Computed values

## HgPbBi₂ in P3m1
PBEsol results
density: 8.884 g/cm³
mean distance to the nearest neighbour: 2.928 Å
lattice constant a: 4.856 Å
lattice constant c: 7.559 Å
mean distance from the Pb site to its 4 nearest neighbours: 3.056 Å

## γ-In₂S₃ in P3̄m1
HSE06@PBE results
calculated smallest direct gap: 1.854 eV
observed: In2S3 (β, I41/amd): smallest direct gap = 2.0 eV (300 K, optical)

## MnOsSn in P6₃/mmc
r²SCAN results
remark: doubtful: it includes the strain energy of another functional's geometry
formation energy: 0.21 eV/atom

## BaCrSTe in Pmm2
WC results
net magnetic moment: 1.00 μB/atom

## WTe₂, atomically thin sheet, +1.5% uniaxial strain along a shortest lattice vector
WC results
mean electron effective mass: 0.30 m_e

## InTe in P63/mmc
PBE+D3(BJ) results
calculated smallest direct gap: 0.292 eV
observed: InTe (P63/mmc): band gap = 2.1 eV (film, 1 layer, scanning tunnelling spectroscopy)

## AuScGa2 in Fm-3m
MACE-MPA-0 (machine-learned potential) results
volume: 18.2 Å³/atom

## CdO in Fm3̄m
PBEsol results
lattice constant a: 4.686 Å
density: 8.287 g/cm³
mean distance to the nearest neighbour: 2.343 Å
shortest distance from Cd to its first shell of neighbours: 2.343 Å
longest distance from Cd to its first shell of neighbours: 2.343 Å
observed: a = 4.69 Å (sodium chloride structure, 298 K), density = 8.15 g/cm³ (293 K, crystalline)

## Zr₂TiO₆ in I4/mmm
r²SCAN results
formation energy: -3.49 eV/atom

## SrCd₂Sb₂ in P3̄m1, +2.25% biaxial strain in the (10-10) plane, other dimensions held
PBE results
calculated band gap: 0.00 eV

## diamond-cubic Ge
PBE results
bulk modulus: 61 GPa
observed: bulk modulus = 74.9 GPa (298 K)

## ordered WSe₀.₂₅S₁.₇₅ in R3m, -1% biaxial strain in the (0001) plane
LDA results
calculated smallest direct gap: 1.518 eV

## Co₃Ir in Pmm2
LAK results
calculated band gap: 0.00 eV

## Pb₃Hg₃S₂Se₄ in P4mm
PBE results
remark: doubtful
density of states within about 0.4 eV of the Fermi level: 0.226 states/eV per atom

## ordered Hf₀.₅Ti₀.₂₅Zr₀.₂₅O₂ in P2/m
PBE results
formation energy: -3.36 eV/atom

## HfPtSi in Pnma
PET-OMat-S+D3(BJ) (machine-learned potential) results
lowest optical phonon at the zone centre (negative if imaginary): 84.93 cm⁻¹

## ordered Na₀.₅Li₀.₅NbO₃ in R3, -1.2% biaxial strain in the (0001) plane
PBEsol results
hole mass (harmonic mean over directions): 2.381 m_e
energy relative to the unstrained cell: 2.488 meV/atom
mean in-plane stress, positive in tension: -2.600 GPa

## ZB InP
PET-OMat-S+D3(BJ) (machine-learned potential) results
bulk modulus: 64 GPa
observed: bulk modulus = 71 GPa (cubic)

## L12 TaIr₃ in Pm3̄m
PBE results
volume: 15.1 Å³/atom
observed: volume = 14.67 Å³/atom (diffraction)

## Co₉Pt₂Pd in P4/mmm
EAM (force field) results
shear modulus (Hill average): 56.43 GPa
Young's modulus (Hill average): 153.9 GPa
elastic constant C11: 226.5 GPa
elastic constant C12: 169.4 GPa
elastic constant C13: 169.6 GPa
elastic constant C33: 225.9 GPa

## NbCu in R3̄m
PET-OMat-S (machine-learned potential) results
lowest optical phonon at the zone centre (negative if imaginary): 103.5 cm⁻¹

## Mn6InZnN2 in P4/mmm, on the lattice of Mn6AgZnN2
LDA results
remark: doubtful
net magnetic moment: 0.60 μB/atom

## ordered Zr₀.₅Hf₀.₅Mo₂N₃ in P3̄m1
PET-MAD-S 1.6 (machine-learned potential) results
volume: 10.7 Å³/atom

## TiSeN₂S in I4̄m2
PET-MAD-S 1.6 (machine-learned potential) results
volume: 14.4 Å³/atom

## Ag₂CuSn in Pm
PBE results
density of states within about 0.2 eV of the Fermi level: 0.276 states/eV per atom

## ScGaAlInO6 in R3, +0.75% uniaxial strain along [0001]
SevenNet-0+D3(BJ) (machine-learned potential) results
volume: 10.8 Å³/atom

## LiZnB2 in P-6m2, at 4 GPa
PBEsol results
density of states within about 0.2 eV of the Fermi level: 0.146 states/eV per atom

## AlBNAs in Pmm2
PBEsol results
volume: 12.1 Å³/atom

## Ru₃SnC in Pm3̄m
PBEsol results
density: 10.88 g/cm³
mean distance to the nearest neighbour: 2.191 Å
lattice constant a: 4.046 Å
mean distance from the Ru site to its 2 nearest neighbours: 2.023 Å

## BaHfO2 in R3m
PBEsol results
lattice constant a: 3.653 Å
lattice constant c: 20.43 Å
density: 7.340 g/cm³
mean distance to the nearest neighbour: 2.144 Å

## SnWO₅ in Pmn2₁
PBE results
mean electron effective mass: 0.73 m_e

## K2NiF4-type Sr₂ZrO₄, at 12 GPa
HSE06@PBE results
calculated smallest direct gap: 5.272 eV